Calculated properties

Crystal; Space group; Case; Functional; Remark; Result; experiment
lead titanium tin oxide Pb2TiSnO6; P4mm, No. 99; -; DFT-PBEsol; -; V/N 13 Å^3/atom; -
Mg4As2S; P3m1, No. 156; -; DFT (LDA); -; E_f -0.6 eV per atom; -
Ru2CSi; P2_1, No. 4; -; MACE-MPA-0 (machine-learned potential); -; lowest q = 0 optical phonon frequency ν_opt (minus sign if imaginary) 125.4 1/cm; -
ordered InTe0.5Se0.5; P-6m2, No. 187; (0001) plane strained biaxially by +1.5%; r2SCAN+D3(BJ); doubtful: the gap is so narrow that the bands may be crossed or inverted; theoretical Eg 0.1 eV; -
ordered GaP0.5As0.5; Pmn2_1, No. 31; -; HSEsol; -; theoretical lowest direct bandgap 1.633 eV; GaP0.5As0.5 (alloy, F-43m): smallest direct gap = 2.04 eV (polycrystal, 1e+17 carriers per cm³, 300 K, electroreflectance)
tungsten tin carbide W3SnC; Pm-3m, No. 221; same cell size and shape as Mn3SnC; DFT-PBEsol; -; D(E) averaged from about 0.2 eV below to about 0.2 eV above EF 0.427 states/eV per atom; -
SnHf3Se2Te6; P3m1, No. 156; -; vdW-DF2; -; theoretical Eg 0.0 eV; -
cadmium lanthanum tantalum nitride Cd2LaTaN4; I-4m2, No. 119; under 12 GPa pressure; MACE-MPA-0 (machine-learned potential); -; V/N 13 Å^3/atom; -
anatase-type ZrO2; -; -; DFT-r2SCAN; -; V/N 14 Å^3/atom; ZrO2 (P21/c): volume = 11.70 Å³/atom (diffraction)
ordered In0.75Ga0.25Te; Pm, No. 6; -; PBE+D3(BJ); -; "G_Hill 14.63 GPa; aggregate Young's modulus Y (VRH) 36.62 GPa; Poisson's ratio νH in the Hill approximation 0.251"; -
intermetallic HfZrNi2Sn2; R3m, No. 160; -2% strain applied along the [0001] axis; PET-MAD-S 1.6+D3(BJ) (machine-learned potential); -; V/N 18 Å^3/atom; -
iron niobium oxide FeNbO4; Cmmm, No. 65; (001) plane strained biaxially by -1%; DFT-PBEsol; not the ground state; "lattice parameter along the a axis 6.463 Å; b-axis length 6.632 Å; c 3.048 Å; volumetric mass density 5.407 g cm⁻³; nearest-neighbor distance averaged over all atoms 1.974 Å; shortest Nb nearest-neighbour distance 1.955 Å"; -